How well do first-principles methods describe Na2CdGe2Se6 (Cc)?

Volume
- lab: 27.11 Å³/atom (296 K, diffraction)
- calculated, DFT (PBEsol): 27.22 Å³/atom
- calculated, DFT (PBE): 29.08 Å³/atom
- calculated, PBE0: 28.36 Å³/atom
- calculated, SCAN: 27.59 Å³/atom
- calculated, DFT (r2SCAN): 27.95 Å³/atom
- calculated, DFT (LDA): 25.78 Å³/atom
- calculated, hybrid DFT (HSE06): 28.45 Å³/atom
- calculated, revPBE+D3: 26.24 Å³/atom
- calculated, r²SCAN+D4: 27.48 Å³/atom
- calculated, vdW-DF2: 30.4 Å³/atom
- calculated, HSEsol: 27.18 Å³/atom
- calculated, LAK: 28.73 Å³/atom
- calculated, OFR2: 26.9 Å³/atom
- calculated, AM05: 28.28 Å³/atom